DFT results

crystal; space group; case; theory; theoretical bandgap [eV]; measured
BaAgI2Br; C2; -; GW (G₀W₀@r2SCAN); 4.63; -
BeCd2Zn2Te5; Imm2, orthorhombic; -; PBEsol; 1.16; -
L12 TaCo3; Pm-3m, cubic; (001) biaxial strain, ε = +1.5%; rev-vdW-DF2; 0.00; -
HfSe2IBr; C2, monoclinic; -; RS-DDH; 2.34; -
Ba3Sr3O2S4; Cm, monoclinic; -; GW (G₀W₀@r2SCAN); 3.79; -
Mg2SiGeO6; C2/m, monoclinic; -; HSE06; 5.72; -
ScRhNiZn; F-43m, cubic; -; PBEsol; 0.00; -
Pb2SnSe2Te; P-3m1, trigonal; -; HISS; 0.62; -
3R-MoS2; -; under 2 GPa; rev-vdW-DF2; 0.70; -
BaSrAlGa3O8; P3, trigonal; -; PBEsol; 3.15; -
ceria (CeO2); Fm-3m, cubic; -; HSE06; 3.51; band gap 3.2 eV (bulk)
Ca4Si2SeS7; Pm, monoclinic; -; HSE06; 3.91; -
Zr2CS MAX phase; P63/mmc; +1.5% biaxial strain in the (10-10) plane; HSE06; 0.00; unstrained Zr2CS (211 MAX phase, hexagonal, P63/mmc): band gap 0 eV (metallic, no gap)
CaCdOS; P63mc; -; DD-RSH-CAM; 3.61; -
NiSe2; P-3m1, trigonal; (0001) biaxial strain, ε = +2.4%; rVV10; 0.00; -
Rb2AuCuSe2; C2/m, monoclinic; +2% strain along the [001] axis, no transverse cell relaxation; PBEsol; 1.36; -